[r2SCAN] magnesium rhodium telluride (Mg₂RhTe) (space group Cmcm): shear modulus = 39.7 GPa, E-modulus = 99.8 GPa, ν = 0.26, ρ_calc = 5.42 g/cm^3, bulk modulus B = 68.6 GPa, Ranganathan–Ostoja-Starzewski anisotropy index = 0.17
[r2SCAN] Zr-Cu-Al compound Zr₆Cu₁₆Al₇ (space group Fm3̄m): shear modulus = 84.8 GPa, E-modulus = 212 GPa, ν = 0.25, ρ_calc = 6.97 g/cm^3, bulk modulus B = 142 GPa, Ranganathan–Ostoja-Starzewski anisotropy index = 0.04
[r2SCAN] PdNi₃TiHf₂As₄ (space group Pm): shear modulus = 70.3 GPa, E-modulus = 182 GPa, ν = 0.29, ρ_calc = 9.43 g/cm^3, bulk modulus B = 145 GPa, Ranganathan–Ostoja-Starzewski anisotropy index = 0.11
[r2SCAN] hafnium zirconium nitride (HfZr₂N₃) (space group Immm): shear modulus = 162 GPa, E-modulus = 405 GPa, ν = 0.25, ρ_calc = 9.37 g/cm^3, bulk modulus B = 269 GPa, Ranganathan–Ostoja-Starzewski anisotropy index = 0.39
[r2SCAN+rVV10] Mo₃WTe₂Se₂S₄ (space group P3m1): shear modulus = 35.4 GPa, E-modulus = 86.8 GPa, ν = 0.23, ρ_calc = 6.87 g/cm^3, bulk modulus B = 40.2 GPa, Ranganathan–Ostoja-Starzewski anisotropy index = 4.1
[r2SCAN] La-Pd-In compound LaPd₆In (space group P4/mmm): shear modulus = 43.7 GPa, E-modulus = 118 GPa, ν = 0.35, ρ_calc = 10.7 g/cm^3, bulk modulus B = 134 GPa, Ranganathan–Ostoja-Starzewski anisotropy index = 0.48
[r2SCAN+U] strontium iron fluoride (SrFeF₅) (space group C2/c): shear modulus = 25.6 GPa, E-modulus = 68.4 GPa, ν = 0.33, ρ_calc = 3.52 g/cm^3, bulk modulus B = 68.1 GPa, Ranganathan–Ostoja-Starzewski anisotropy index = 7.2
[r2SCAN] RbGa₃Se₂O₆F₆ (space group P6₃mc): shear modulus = 25.7 GPa, E-modulus = 63.5 GPa, ν = 0.23, ρ_calc = 4.20 g/cm^3, bulk modulus B = 33.6 GPa, Ranganathan–Ostoja-Starzewski anisotropy index = 2.3
[r2SCAN+U] strontium nickel iron oxide (Sr₃NiFe₂O₉) (space group P3̄m1): shear modulus = 94.6 GPa, E-modulus = 234 GPa, ν = 0.24, ρ_calc = 5.69 g/cm^3, bulk modulus B = 149 GPa, Ranganathan–Ostoja-Starzewski anisotropy index = 0.04
[r2SCAN+rVV10] Sr2BiGeS5 (space group Cmc21): shear modulus = 25.3 GPa, E-modulus = 64.5 GPa, ν = 0.28, ρ_calc = 4.63 g/cm^3, bulk modulus B = 45.9 GPa, Ranganathan–Ostoja-Starzewski anisotropy index = 0.74
[r2SCAN] Ba-Au-Ga compound BaAu₃Ga (space group P4/nmm): shear modulus = 22.7 GPa, E-modulus = 61.6 GPa, ν = 0.36, ρ_calc = 11.2 g/cm^3, bulk modulus B = 70.1 GPa, Ranganathan–Ostoja-Starzewski anisotropy index = 1.2
[r2SCAN] cubic barium zirconate: shear modulus = 101 GPa, E-modulus = 250 GPa, ν = 0.24, ρ_calc = 6.18 g/cm^3, bulk modulus B = 163 GPa, Ranganathan–Ostoja-Starzewski anisotropy index = 0.08; vs lab value: shear modulus 103 GPa, Young's modulus 243 GPa, Poisson's ratio 0.31, density 6.23 g/cm³ (cubic perovskite, theoretical density)